DFT results

Formula & Symmetry & Case & Method & Remark & Result & experiment \\
\hline
HgCd3S3Se & P3m1 & - & PET-OMat-S (machine-learned potential) & - & lowest optical phonon at the zone centre (negative if imaginary) 25.67 cm⁻¹ & - \\
W2MnAlO8 & Pc & - & r²SCAN & - & largest spin moment on one atom 4.420 μB & - \\
BiPO5 & Cc & - & r2SCAN+D3(BJ)-ATM & - & hole mass (harmonic mean over directions) 2.346 m_e & - \\
ordered AlP0.5As0.5 & R3m & -3% isotropic strain within the (0001) plane & GLLB-SC & - & calculated smallest direct gap 2.932 eV & - \\
Co3NiSi8 & I4/mmm & +1.5% isotropic strain within the (001) plane & GFN1-xTB (tight binding) & - & volume 14 Å³/atom & - \\
Al2CS & R3m & -1% uniaxial strain along [1-100] & PBE+D4 & - & calculated smallest direct gap 1.778 eV & - \\
L12 Pt3Pb & - & - & PBEsol & - & volume 17 Å³/atom & volume 16.71 Å³/atom (diffraction) \\
AuTlAsCl & P3m1 & at a pressure of 2 GPa & optB88-vdW & doubtful & mean Fermi velocity 3.223 10⁵ m/s & - \\
Heusler MnCo2Ga & Fm-3m & - & LAK & - & net magnetic moment 1.3 μB/atom & saturation moment per atom 1.012 μB (L21 full Heusler (Cu2MnAl type), magnetometry) \\
Ni2AlO4 & Fd-3m & - & HSE06 & - & largest spin moment on one atom 1.493 μB & - \\
Ba2CoSe2O6Cl2 & Pnnm & uniaxially strained by -1% along [010] & MACE-MPA-0 (machine-learned potential) & - & energy relative to the unstrained cell 0.266 meV/atom; uniaxial stress, positive in tension -0.451 GPa & - \\
zinc-blende HgSe & F-43m & -1.2% biaxial strain in the (001) plane & Stillinger-Weber (force field) & - & energy relative to the unstrained cell 1.606 meV/atom; mean in-plane stress, positive in tension -0.767 GPa & - \\
MgTi2O4 & Fd-3m & - & LDA & - & net magnetic moment 0.0 μB/atom & - \\
CrAu4 & I4/m & uniaxially strained by -1% along [100] & PBEsol & - & density of states within about 0.2 eV of the Fermi level 0.513 states/eV per atom; spin polarisation near the Fermi level 30.50 %; largest spin moment on one atom 3.574 μB & unstrained CrAu4 (Au4X structure, I4/m): ordered moment 3.2 μB (for Cr, literature magnetic measurement) \\
HfNb2N3 & P-3m1 & at a pressure of 5 GPa & r²SCAN & - & change in volume -1.562 % & - \\
SnGeSiS6 & Cc & -2% isotropic strain within the (001) plane & r²SCAN & - & lattice constant a 12.63 Å; lattice constant b 12.64 Å; lattice constant c 5.950 Å; density 3.165 g/cm³; mean distance to the nearest neighbour 2.192 Å; shortest distance from Sn to its first shell of neighbours 2.395 Å & - \\
KLaZr2O6 & Pmma & - & PBE & - & lattice constant a 5.840 Å; lattice constant b 8.337 Å; lattice constant c 5.839 Å; density 5.332 g/cm³; mean distance to the nearest neighbour 2.190 Å; shortest distance from O to its first shell of neighbours 2.066 Å & - \\
CdHgZn2Se4 & P3m1 & +3% isotropic strain within the (0001) plane & PBEsol & - & energy relative to the unstrained cell 12.22 meV/atom; mean in-plane stress, positive in tension 2.595 GPa & - \\
AlAsO4 & P3121 & -0.8% uniaxial strain along [0001] & HSE06@PBE & - & calculated smallest direct gap 5.749 eV & - \\
AuAgTe4 & P2/c & -4.5% biaxial strain in the (100) plane & PBE+D3(BJ) & doubtful & energy relative to the unstrained cell 18.16 meV/atom & - \\
Cr3TaCN3 & P3m1 & +1.6% uniaxial strain along [0001] & PET-MAD-S 1.6 (machine-learned potential) & without LO-TO splitting & highest zone-center phonon frequency 706 cm-1 & - \\
HfSSe & C2/m & - & optB88-vdW & - & lowest optical phonon at the zone centre (negative if imaginary) 54.64 cm⁻¹ & - \\
FeMn2 & P-3m1 & - & MEAM (force field) & - & bulk modulus 148 GPa & - \\
FeCoSb2O8 & Imm2 & - & PBE+U & - & net magnetic moment 0.1 μB/atom & - \\
CaHfO2S & P4/mmm & at a pressure of 3 GPa & PBE & - & volume 17 Å³/atom & - \\
Nb3ZrC2 & Cm & - & PBEsol & - & density 7.578 g/cm³; mean distance to the nearest neighbour 2.189 Å; lattice constant a 11.45 Å; lattice constant b 3.145 Å; lattice constant c 5.453 Å; β of the conventional cell 118.4 ° & - \\
Sr3AlAs3 & Cmce & - & r²SCAN & - & longest distance from Sr to its first shell of neighbours 3.582 Å & - \\
ScAg4 & I4/m & at a pressure of 6 GPa & PBEsol & - & density of states at the Fermi level 0.334 states/eV per atom & - \\
TaWN2 & Pmm2 & Pmm2 order with 50% unlike pairs & PBEsol & - & density of states within about 0.4 eV of the Fermi level 0.387 states/eV per atom; energy relative to the Pmm2 order with 33% unlike pairs -7.679 meV/atom & - \\
VSe2 & - & sheet, -1% biaxial strain in its plane & HSE06 & - & net magnetic moment 0.3 μB/atom & - \\
Ga5P2As2Sb & I-4m2 & - & SCAN & doubtful: it includes the strain energy of another functional's geometry & formation energy -0.3 eV/atom & - \\
GaAl5N6 & P-6m2 & - & LDA & - & calculated smallest direct gap 2.630 eV & - \\